Calculated properties

We ran PET-MAD-S 1.6 (machine-learned potential) on tetragonal Ge1 In1 Pt5 [P4/mmm, tetragonal] and found that its shear modulus (VRH average) is 62.12 GPa, its Young's modulus (Voigt–Reuss–Hill average) is 166.1 GPa, its elastic stiffness c11 is 237.1 GPa, its elastic stiffness c12 is 140.9 GPa, its elastic stiffness c13 is 134.8 GPa and its elastic stiffness c33 is 229.5 GPa. When orthorhombic La2 O4 Se1 Te1 Y2 [Amm2, orthorhombic] (-2% equibiaxial strain in (001)) is calculated with DFT-HSE06, the calculated lowest direct bandgap is 3.087 eV. When orthorhombic Hf1 O8 Sn3 [C222, orthorhombic] is calculated with DFT-r2SCAN, the ρ_calc is 6.670 g cm⁻³, the avg. NN distance rNN is 2.052 angstrom, the cell length a is 5.635 angstrom, the b lattice parameter is 10.39 angstrom, the cell length c is 5.635 angstrom and the mean Sn-site bond distance (CN = 6) is 2.066 angstrom. We ran DFT-r2SCAN on orthorhombic Al1 Ga3 P2 Sb2 [Cmm2, orthorhombic] (uniaxial [001] strain of +3%) and found that its volume is 24.7 Å³ per atom. We ran DFT-r2SCAN on trigonal Ba1 In2 Mg2 Na1 [P-3m1, trigonal] and found that its resistivity ρ at 300 K is 45.7 μΩ·cm. Measurements on IrO2 (P42/mnm) find a volume of 10.68 Å³/atom (diffraction). We ran DFT-PBEsol on pyrite IrO2 and found that its volume is 9.7 Å³ per atom. We ran PET-OMat-S (machine-learned potential) on Ge3SSeTe [Cm] and found that its ΔEf is -0.17 eV/atom. When triclinic K2 S1 Se5 Sn2 [P1, triclinic] is calculated with DD-r2SCANH, the calculated band gap is 2.39 eV. When rhombohedral As1 Ga5 P4 [R3m, rhombohedral] is calculated with DFT-r2SCAN (remark: without LO-TO splitting), the highest Γ-point phonon frequency is 386 1/cm. We ran MACE-MPA-0 (machine-learned potential) on cubic Cu1 Mo2 Ti1 [F-43m, cubic] and found that its volume is 15.0 Å³ per atom. When AgAlSe2 [P-4m2] (+0.75% biaxial strain in the (001) plane) is calculated with DFT-PBEsol, the strain energy is 0.495 meV atom⁻¹ and the direction-averaged in-plane stress σip (positive for tension) is 0.435 GPa. We ran TASK on MgZnSSe [R3m] (-2.4% biaxial strain in the (10-10) plane) and found that its calculated lowest direct bandgap is 3.580 eV. When Pb4SnSe2Te3 [R3m] (-4.5% biaxial strain in the (0001) plane) is calculated with DFT-PBEsol, the lowest optical-branch frequency at the BZ center (negative for an imaginary mode) is 34.39 1/cm. We ran DFT-PBEsol on trigonal C5 Si2 Ti1 V2 [P3m1, trigonal] and found that its elastic stiffness c33 is 376.8 GPa, its elastic stiffness c44 is 41.43 GPa, its Voigt-Reuss-Hill Poisson ratio ν_VRH is 0.336, its longitudinal sound velocity vl (polycrystalline) is 8.831 km s⁻¹, its speed of sound (shear waves, polycrystal) is 4.392 km s⁻¹ and its θD from elastic constants is 656.8 K. When tetragonal Ag1 Cu2 P1 S4 [I-42m, tetragonal] is calculated with DFT-r2SCAN, the lowest optical-branch frequency at the BZ center (negative for an imaginary mode) is 35.16 1/cm, the mean high-frequency relative permittivity is 8.021 and the orientationally averaged refractive index in the long-wavelength limit is 2.832. When monoclinic Cu1 In2 Li1 Se1 Te3 [Cm, monoclinic] is calculated with PET-OMat-S (machine-learned potential), the shear modulus (VRH average) is 15.69 GPa, the Young's modulus (Voigt–Reuss–Hill average) is 40.81 GPa, the highest Γ-point phonon frequency of the simulation cell is 334.1 1/cm, the excess enthalpy over a mechanical mixture of I-42m LiCuIn2Te4 and I-42m LiCuIn2Se4 is 5.568 meV atom⁻¹, the Voigt-Reuss-Hill Poisson ratio ν_VRH is 0.301 and the longitudinal sound velocity vl (polycrystalline) is 3.270 km s⁻¹. We ran DFT-HSE06 on CaZrHf2O7 [C2] (+2% biaxial strain in the (001) plane, other dimensions held) and found that its calculated lowest direct bandgap is 6.157 eV, its strain energy is 10.95 meV atom⁻¹ and its direction-averaged in-plane stress σip (positive for tension) is 5.476 GPa. When HfFeIrIn [F-43m] (-1.2% biaxial strain in the (110) plane) is calculated with DFT-r2SCAN (remark: without LO-TO splitting), the highest Γ-point phonon frequency is 233 1/cm. We ran GW (G0W0@r2SCAN) on monoclinic Ge1 O4 Ti1 [Cc, monoclinic] (-1% equibiaxial strain in (100)) and found that its calculated lowest direct bandgap is 7.115 eV. When orthorhombic Ga1 Y1 [Cmcm, orthorhombic] is calculated with DFT-r2SCAN (remark: without LO-TO splitting), the highest Γ-point phonon frequency is 199 1/cm. When Hf2AlSi2 [Immm] (+0.8% biaxial strain in the (010) plane) is calculated with DFT-r2SCAN, the DOS within ~0.2 eV of EF is 0.394 states/eV per atom, the strain energy is 1.780 meV atom⁻¹ and the direction-averaged in-plane stress σip (positive for tension) is 2.084 GPa. We ran DFT-HSE06 on tetragonal Cd1 Mn2 O4 Zn1 [I-42m, tetragonal] (using the Mg2CdZnO4 cell parameters) and found that its highest spin magnetic moment among all atomic sites is 4.216 μB. When rhombohedral Ba3 In4 O9 [R32, rhombohedral] is calculated with PBEsol+D3, the hole effective mass mh* harmonically averaged over directions is 1.516 m_e. We ran optB88-vdW on monoclinic Ba1 Sc2 Sr1 Te6 [Cm, monoclinic] (remark: doubtful) and found that its hole effective mass mh* harmonically averaged over directions is 0.617 m_e. When Nb6Cr [C2/m] (+0.5% uniaxial strain along [100]) is calculated with DFT-PBEsol, the DOS within ~0.2 eV of EF is 1.268 states/eV per atom, the strain energy is 0.158 meV atom⁻¹ and the σ_uniaxial (tensile > 0) is 0.376 GPa. We ran PET-OMat-S (machine-learned potential) on hexagonal Al1 Ru1 Zr1 [P-62m, hexagonal] and found that its ΔEf is -0.62 eV/atom. When tetragonal Cd1 Ge1 Na2 S4 [I-42m, tetragonal] is calculated with DFT (LDA), the hole effective mass mh* harmonically averaged over directions is 1.074 m_e. When trigonal Ca2 Mg1 Se3 [P-3m1, trigonal] is calculated with WC, the hole effective mass mh* harmonically averaged over directions is 0.401 m_e. We ran PET-MAD-S 1.6 (machine-learned potential) on TiSiTa2C4 [P2/m] (remark: without LO-TO splitting) and found that its highest Γ-point phonon frequency is 782 1/cm. We ran SOGGA on tetragonal Be3 O4 Zn1 [I-42m, tetragonal] and found that its volume is 7.9 Å³ per atom. We ran r2SCAN+rVV10 on monoclinic Mg2 N2 Ni1 [C2/m, monoclinic] (-1.5% equibiaxial strain in (001)) and found that its volume is 11.5 Å³ per atom. We ran DFT-HSE06 on monoclinic In2 Se1 Y2 [C2/m, monoclinic] and found that its volume is 25.8 Å³ per atom.